Calculated properties

r2SCAN0+SOC predicts that Ca₃BSbO₃ (P6₃/mmc, #194) has a computed minimum direct energy gap of 4.045 eV.

r²SCAN gives SrRu₂S₄O₂ (C2, #5) (-2% biaxial strain in the (001) plane) an a-axis lattice constant of 5.724 Å, a lattice parameter b of 9.988 Å, a c-axis lattice parameter of 5.891 Å, a mass density of 4.456 g cm⁻³, a mean nearest-neighbour (NN) spacing of 2.150 Å and a minimum distance from Sr to its nearest neighbors of 2.486 Å.

optB86b-vdW gives LaIBr2 (Cmc21) a ΔHf of -2.2 eV atom⁻¹.

RPA@r2SCAN gives RbH2I (Pmmn) a ΔHf of -0.9 eV atom⁻¹.

PET-OMat-S (machine-learned potential) predicts that B2 NiMn (Pm-3m) (+4.5% uniaxial strain along [001], other dimensions held) has a lowest optical-branch frequency at the BZ center (negative for an imaginary mode) of 221.7 cm⁻¹.

DD-PBE0 gives PSF₃ (Pmn2₁, #31) (at 1 GPa) a computed Eg of 8.6 eV.

PET-OMAD-S (machine-learned potential) gives RbLiTl₂BrCl₃ (Pm, #6) a ΔHf of -1.4 eV atom⁻¹.

GGA-PBEsol gives NiPdIn₄ (P4/mmm, #123) a DOS near EF (about ±0.2 eV) of 0.425 states/eV per atom, a Drude plasma energy ħω_p averaged over directions of 7.310 eV, a ħω_p,ab of 7.520 eV, an intraband plasma frequency ωp (E ∥ c) of 6.871 eV, an orientationally averaged ρλ figure of merit of 9.507 10⁻¹⁶ Ω m² and a ρ0λ within the basal plane of 8.997 10⁻¹⁶ Ω m².

PET-MAD-S 1.6+D3(BJ) (machine-learned potential) gives AlB₂N₃ (Imm2, #44) a mean atomic volume of 7 Å3/atom.

r²SCAN predicts that delta-WN (P6̄m2, #187) (-1% biaxial strain in the (10-10) plane) (remark: without LO-TO splitting) has a highest-frequency Γ mode without LO–TO splitting of 499 cm⁻¹.

SevenNet-0 (machine-learned potential) gives Hf2TiTaN (P4/mmm) a G_VRH of 49.46 GPa, a Young's modulus (Voigt–Reuss–Hill average) of 133.4 GPa, a second-order elastic constant C11 of 259.6 GPa, a second-order elastic constant C12 of 108.8 GPa, a second-order elastic constant C13 of 105.9 GPa and a second-order elastic constant C33 of 179.5 GPa.

GGA-PBEsol predicts that RbZn₄P₂Bi (R3̄m, #166) (on the lattice of RbCd4P2Bi) has a lowest optical-branch frequency at the BZ center (negative for an imaginary mode) of 22.76 cm⁻¹.

HSE predicts that NaYIn2Cl6 (R3) has a computed minimum direct energy gap of 4.699 eV, an orientationally averaged effective hole mass (harmonic average) of 2.245 m0, a G_VRH of 6.14 GPa, a Young's modulus (Voigt–Reuss–Hill average) of 16.15 GPa, a second-order elastic constant C11 of 26.45 GPa and a second-order elastic constant C12 of 15.91 GPa.

r²SCAN gives NaGaAs (C2/m, #12) (+1.12% shear strain between [001] and [010]) a strain energy of 0.124 meV atom⁻¹ and a shearing stress of 0.153 GPa.

HSE gives In₃Sc₂Os (P4/mmm, #123) a lowest optical-branch frequency at the BZ center (negative for an imaginary mode) of 25.35 cm⁻¹.

In experiments on FeSb2 (Pnnm), the volume is 20.32 Å³/atom (diffraction). r2SCAN+rVV10 predicts that FeSb₂ (I4/mcm, #140) has a mean atomic volume of 20 Å3/atom.